LaYRu2Ge2Si4 in Amm2 by PET-OMat-S (machine-learned potential) => volume per atom 18 Å3/atom
ZrZn5 in Cmmm by LDA => volume per atom 15 Å3/atom
YHfIr2 in P4/mmm by MS1 => volume per atom 18 Å3/atom
BeCd5S4Se2 in Cm by r²SCAN => volume per atom 24 Å3/atom
half-Heusler LiCaP by PET-OMAD-S (machine-learned potential) => volume per atom 22 Å3/atom
Na2CuAs in Cmcm, uniaxial strain ∥ [001]: -2% by SevenNet-l3i5 (machine-learned potential) => volume per atom 21 Å3/atom
cuprite cuprous oxide by PBEsol => volume per atom 13 Å3/atom; vs experimental value: volume 12.96 Å³/atom (diffraction)
ZrTeS4 in C2/m by LDA => volume per atom 22 Å3/atom
Cs2SnCl4Br2 in I4/mmm by TM => volume per atom 31 Å3/atom
NiAs-type RhBi in P6_3/mmc by HISS => volume per atom 20 Å3/atom; vs experimental value: volume 20.55 Å³/atom (diffraction)
HfTa in Fd-3m by optB88-vdW => volume per atom 20 Å3/atom
ordered Mg0.5Zn1.5OS in C2 by PBEsol => volume per atom 15 Å3/atom
1T-hafnium disulfide by r2SCAN+rVV10 => volume per atom 22 Å3/atom
VMn2 in I4/mmm by r²SCAN => volume per atom 11 Å3/atom
SrBi2Sc2O7 in R32 by r²SCAN => volume per atom 19 Å3/atom
NaYO2 in P63/mmc, -1% uniaxial strain along [11-20] by HSE06 => volume per atom 14 Å3/atom; vs experimental value: unstrained NaYO2 (C2/c): volume 13.62 Å³/atom (diffraction)
rutile GeO2 in P42/mnm by HSE06 => volume per atom 9 Å3/atom; vs experimental value: volume 9.21 Å³/atom (diffraction)
ordered LiIn0.5Ga0.5Te2 in I-42m by PBEsol => volume per atom 30 Å3/atom
Ti2Ag3 in C2/m by HSE06 => volume per atom 17 Å3/atom
Cu2PbSTeSe in P2_1 by PET-MAD-S 1.6 (machine-learned potential) => volume per atom 25 Å3/atom
Ag5Ge in Amm2 by HSE12 => volume per atom 18 Å3/atom
Pd3Cu in P4/mmm by PET-OMat-S (machine-learned potential) => volume per atom 14 Å3/atom
CaZrB4 in P6/mmm by r²SCAN => volume per atom 11 Å3/atom
LuScNb2O8 in I-4m2 by HSE06 => volume per atom 14 Å3/atom